tetragonal FTeY in P4/nmm, no. 129
functional: r2SCAN
mass density: 5.64 g/cm3
energy relative to the most stable decomposition products: 98 meV atom⁻¹
cohesive energy Ec: 5.26 eV atom⁻¹

trigonal AlLi₃Se₃ in P3m1, no. 156
functional: r2SCAN
formation energy from the elements: -1.2 eV atom⁻¹

rhombohedral La₃Li₂Rh₇ in R3̄m, no. 166
functional: r2SCAN
mass density: 8.98 g/cm3
energy relative to the most stable decomposition products: 38 meV atom⁻¹
cohesive energy Ec: 4.96 eV atom⁻¹
Fermi-level density of states: 0.69 per eV per atom

tetragonal GeLaRh in P4/nmm, no. 129
functional: r2SCAN+rVV10
volume per atom: 22 Å^3/atom

tetragonal lithium aluminate in I4̄2d, no. 122
functional: r2SCAN
calculated lowest direct bandgap: 6.11 eV

Ge: germanium with 2 C and 1 P added, and 4 Ge removed, in charge state +1, structure 8beb83
functional: our DFT code (PBEsol)
E_rel (start = 0): -0.10 eV

triclinic AlNd₃O₁₂Ti₃ in P1, no. 1
functional: r2SCAN
modulus of rigidity: 92 GPa
elastic modulus (E): 236 GPa

B2SeS in P2/m
functional: rev-vdW-DF2
mass density: 3.68 g/cm3
energy relative to the most stable decomposition products: 19 meV atom⁻¹

1% ZnSe-alloyed ZnTe grown at T = 475 °C and anion share 0.45 with doping levels of 10^19.85 cm⁻³ (P) and 10^16 cm⁻³ (Cl)
functional: VASP (PBEsol)
log10 of the free hole concentration p in cm⁻³: 19.85
acceptor transition level relative to the VBM: 0.0453 eV
log₁₀ solid solubility (cm⁻³): 19.15
μ − μ_sat: 0.227 eV

tetragonal LuSiU in P4/nmm, no. 129
functional: r2SCAN
volume per atom: 21 Å^3/atom

rhombohedral AcLiTe₂ in R3̄m, no. 166
functional: r2SCAN+rVV10
formation energy from the elements: -1.6 eV atom⁻¹

diamond cubic Si in Fd-3m
functional: r2SCAN
calculated Eg: 0.8 eV
experiment: band gap 1.12 eV (diamond cubic, 300 K, absorptance spectroscopy with Tauc analysis)

SiC (polytype 4H, dopant Ga, dopant concentration 10^17.4/cm³, growth temp. 1600 °C, anion share 1)
functional: VASP (PBEsol with hybrid band edges)
remark: in holes, at the solubility limit
log10 of the doping limit in cm⁻³: 15.26

SrGeN2 in I-42d
functional: r2SCAN
mass density: 5.45 g/cm3
energy relative to the most stable decomposition products: 23 meV atom⁻¹
cohesive energy Ec: 4.52 eV atom⁻¹

orthorhombic BaCaS₂Se₂Si in Pnma, no. 62
functional: r2SCAN
total magnetic moment per atom: 0.0 Bohr magnetons per atom

tetragonal BaGe₂Pd₂ in I4/mmm, no. 139
functional: r2SCAN+rVV10
mass density: 7.57 g/cm3
energy relative to the most stable decomposition products: 20 meV atom⁻¹
cohesive energy Ec: 4.54 eV atom⁻¹
Fermi-level density of states: 0.58 per eV per atom